formula, symmetry, case, functional, remark, computed band gap [eV], experiment
ordered Sn₀.₅Ge₀.₅C₂, "Cm, No. 8", -, MS1, -, 0.0, -
NiCoFe₆, "P6̄m2, No. 187", -, LDA, -, 0.0, -
ordered In₀.₄Al₀.₆As₀.₆Sb₀.₄, "Imm2, No. 44", -, HSE06, -, 1.0, -
ordered Hg₀.₁₂₅Zn₀.₈₇₅S₀.₇₅Se₀.₂₅, "P3m1, No. 156", -, SOGGA11-X, -, 3.9, -
GaBr2I, C2/m, on the lattice of ScBr2I, LDA, -, 1.5, -
PtCu3, Pm-3m, -, HSE06, -, 0.0, "band gap 0 eV (ordered L1_2, metallic, no gap)"
Y₄SnS₇, "P3̄m1, No. 164", -, B3PW91, -, 2.5, -
LuNiGa5, P4/mmm, -, HSE12s, -, 0.0, -
FeMnCsCl₆, "P3̄1c, No. 163", -, r2SCAN, not the ground state; doubtful, 0.6, -
carbon diselenide (CSe₂), "R3̄c, No. 167", at 1 GPa, PBEsol+D3(BJ), -, 2.1, -
AlPd₆Ta, "P4/mmm, No. 123", -1% uniaxial strain along [001], HSE06, -, 0.0, -
MgRu₂Nb, "Fm3̄m, No. 225", -, r2SCAN, -, 0.0, -
ordered PbHf₀.₅Ti₀.₅O₃, "Fm3̄m, No. 225", -, WC, -, 2.4, -
ZnAuI₃, "C2/m, No. 12", on the lattice of InZnI3, HSEsol, "doubtful: a control may not isolate what it is meant to, or may not be quite as described", 3.2, -
Cu₂Y₂Te, "P6̄m2, No. 187", -, HSE06, -, 0.0, -
SnNiRu₂Si₂, "P4/mmm, No. 123", -, HSE06, -, 0.0, -
ordered HfS₀.₅Se₁.₅, "P3m1, No. 156", "-3% biaxial strain in the (0001) plane, other dimensions held", HSE06, -, 0.7, "unstrained HfS0.5Se1.5 (alloy, P-3m1): band gap 1.35 eV (300 K, optical absorption edge)"
Bi₃Se₃O₂, "I4/mmm, No. 139", -, MGGAC, -, 1.0, -
Sr2IrPt3Al4, P-4m2, -, HSE06, -, 0.0, -
Pb₇SiC₄, "P3m1, No. 156", at 8 GPa, rev-vdW-DF2, -, 0.0, -
manganese monoantimonide (MnSb), "Cmcm, No. 63", -, HSEsol, -, 0.0, -
MnGeSe4, P2/m, spins alternating (010) planes, HSE06, -, 0.0, -
tetragonal silicon(IV) sulfide, -, -, HSE06, -, 4.3, -
antimony selenide bromide (SbSeBr), "P3m1, No. 156", P3m1 order with 38% unlike pairs, HSE06+D3(BJ), -, 1.2, "SbSeBr (SbSI type, Pnma): band gap 1.84 eV"
ordered PbSnSe₀.₅S₁.₅, "I4/mmm, No. 139", -, HSE06, -, 0.0, -
cadmium(II) telluride (CdTe), "P4₂/mnm, No. 136", +3.38% shear strain between [001] and [110], MVS, -, 2.4, "unstrained CdTe (zincblende, F-43m): band gap 1.49 eV (298 K, direct)"
fcc argon, "Fm3̄m, No. 225", -, rVV10, -, 8.4, "band gap 13.85 eV (solid, exciton series limit, solidified gas, electron energy loss)"
Au₄V, "C2/m, No. 12", +1% biaxial strain in the (100) plane, PBEsol+DMFT, -, 0.0, -
MnC₁₈N₅H₁₆O₄, "P1̄, No. 2", +1.5% uniaxial strain along [001], LDA+U, -, 1.7, -
C₇H₁₀N₂O₂, "P1̄, No. 2", at 4 GPa, HSE06+D3(BJ), -, 5.6, -
Al₂CuIr₂MnZr₂, "P4̄m2, No. 115", -, HSE06, -, 0.0, -
RuCa₂LiO₆, "I4/m, No. 87", +0.8% uniaxial strain along [110], PBEsol, -, 0.0, -